With DFT (PBEsol), we obtain for α-manganese monotelluride (space group P6<sub>3</sub>/mmc) (-1% isotropic strain within the (0001) plane) an average electron speed at the Fermi level of 3.123 10⁵ m/s and a highest spin magnetic moment among all atomic sites of 3.996 μ_B. Experiment gives unstrained MnTe (hexagonal NiAs type, P63/mmc) an ordered moment of 4.8 μB (for Mn, neutron diffraction).
Calculations on delafossite copper aluminum dioxide (space group R-3m) (+1.6% isotropic strain within the (0001) plane) with DFT (PBE) yield a calculated minimum direct band gap of 2.667 eV.
Calculations on PbFeVO<sub>5</sub> (space group C2/m) with PBE+U yield a ΔE<sub>f</sub> of -1.92 eV per atom.
With PET-OMAD-S (machine-learned potential), we obtain for Au2CuInBi (space group P3m1) a frequency of the lowest Γ-point optical mode (negative values denote imaginary frequencies) of 47.76 1/cm.
Calculations on Cd<sub>7</sub>S<sub>4</sub>Se<sub>3</sub> (space group R3m) with PBEsol+D3(BJ) yield a conduction-band effective mass of 0.09 m₀.
Calculations on SbSe<sub>2</sub> (space group C2/c) with DFT (PBEsol) yield a ρ of 5.622 g/cm3, a mean NN distance of 2.697 Å, a length of lattice vector a of 15.87 Å, a unit-cell parameter b of 5.525 Å, a c-axis lattice parameter of 7.539 Å and a conventional unit-cell parameter β of 90.48 °.
Calculations on KLiO (space group F-43m) with PW91 yield a cell volume per atom of 16.7 Å^3/atom.
Calculations on ScAl<sub>3</sub>O<sub>6</sub> (space group Cm) (+2.4% isotropic strain within the (100) plane) with CHGNet 0.3.0 (machine-learned potential) yield a cell volume per atom of 10.8 Å^3/atom.